- manganese telluride (MnTe) in Fm-3m, No. 225, collinear AFM, moments changing sign from one (001) plane to the next: DFT-PBEsol net magnetic moment 0.00 μB per atom
- LiMnSb2 in P4/nmm, No. 129, fixed MgMnSb2 cell: AM05 net magnetic moment 0.00 μB per atom
- tetragonal SRO in I4/mcm, No. 140, ε_biax = +1% in the (001) plane: DFT-PBE net magnetic moment 0.37 μB per atom [expt.: unstrained SrRuO3 (orthorhombic distorted perovskite (GdFeO3 type), Pnma): saturation moment per atom = 0.28 μB (high-field magnetization)]
- FeCoNi2 in Pmm2, No. 25, -1% strain applied along the [001] axis: DFT-r2SCAN net magnetic moment 1.51 μB per atom
- VReSe4 in P-6m2, No. 187: rev-vdW-DF2 net magnetic moment 0.16 μB per atom
- 2H-barium manganite in P63/mmc, No. 194, ε_biax = +1.5% in the (0001) plane: DFT-PBEsol net magnetic moment 0.60 μB per atom
- FePt2Ni in Pmmm, No. 47: DFT-PBEsol net magnetic moment 1.03 μB per atom
- TiV2NbO8 in Pmmm, No. 47, -0.8% strain applied along the [100] axis: DFT (LDA) net magnetic moment 0.22 μB per atom
- NiZnTe3O8 in C2, No. 5: DFT-r2SCAN net magnetic moment 0.00 μB per atom
- TiWCo4 in F-43m, +2.25% biaxial strain in the (111) plane, other dimensions held: DFT-PBE net magnetic moment 0.33 μB per atom
- fcc chromium dihydride: DFT-PBEsol (remark: not the ground state; doubtful) net magnetic moment 0.00 μB per atom
- RuCoCdAl in P4mm, No. 99: optB88-vdW net magnetic moment 0.27 μB per atom
- MnFe2Pd3 in P4/mmm, No. 123, shear strain of +4.5% between the [001] and [100] directions: DFT (LDA) net magnetic moment 1.74 μB per atom
- MnNi in P4/mmm, No. 123, fixed MnPd cell: DFT (LDA) net magnetic moment 0.00 μB per atom
- CoNiSn in P3m1, No. 156: DFT-r2SCAN net magnetic moment 0.41 μB per atom
- FePt2 in I4/mmm, No. 139: MS2 net magnetic moment 1.23 μB per atom
- MgTiAgTl in F-43m, No. 216, fixed MgHfAgTl cell: DFT-PBEsol net magnetic moment 0.09 μB per atom
- Hf3Co3GeSi2 in P-6, No. 174, shear strain of +6.75% between the [11-20] and [0001] directions: DFT (LDA) net magnetic moment 0.00 μB per atom
- R-phase bismuth ferrite, ε_biax = -1.5% in the (0001) plane: SCAN (remark: not the ground state) net magnetic moment 0.37 μB per atom [expt.: BiFeO3 (perovskite): saturation moment per atom = 0.01 μB (in a saturating field, 5 K, weak ferromagnetism of canted antiferromagnet, epitaxial film, SQUID magnetometry)]
- LaMn4In8 in I4/mmm, No. 139: PW91 net magnetic moment 0.83 μB per atom
- CrMnO4 in P21/m, No. 11, +1.6% [001] uniaxial strain, lateral dimensions fixed: DFT-PBEsol net magnetic moment 0.83 μB per atom [expt.: unstrained Mn0.5Cr0.5O2 (alloy, orthorhombically distorted rutile, CaCl2 type, Pnnm): saturation moment per atom = 0.107 μB]
- iron antimonate (FeSbO4) in F222, No. 22: DFT-PBEsol net magnetic moment 0.00 μB per atom
- gamma′-tetranickel nitride: DFT-r2SCAN net magnetic moment 0.38 μB per atom
- MnFePtCo5 in Pmmm, No. 47: DFT-PBEsol net magnetic moment 1.76 μB per atom
- EuZn2Ge2 in P4/nmm: PBE+U net magnetic moment 0.00 μB per atom [expt.: EuZn2Ge2 (I4/mmm): saturation moment per atom = 1.32 μB (powder, in a saturating field, 2 K, magnetization at 5.5 T)]
- Ru3Sn2 in R-3m: SCAN net magnetic moment 0.34 μB per atom
- LiLa2FeO6 in R-3, No. 148, ε_biax = +1.2% in the (0001) plane: DFT-PBEsol net magnetic moment 0.30 μB per atom
- CaCu5-type LaNi5 in P6/mmm, +1% biaxial strain in the (0001) plane: DFT (LDA) net magnetic moment 0.19 μB per atom
- MnNbSi2 in P21, No. 4: DFT (LDA) net magnetic moment 0.16 μB per atom
- W4CoNi in R-3m, No. 166, external pressure of 3 GPa: DFT-PBEsol net magnetic moment 0.15 μB per atom
- Mn2PCl in P3m1, No. 156: DFT-PBEsol (remark: not the ground state) net magnetic moment 1.51 μB per atom
- CoNi2Cu3 in Cm, No. 8: DFT (LDA) net magnetic moment 0.36 μB per atom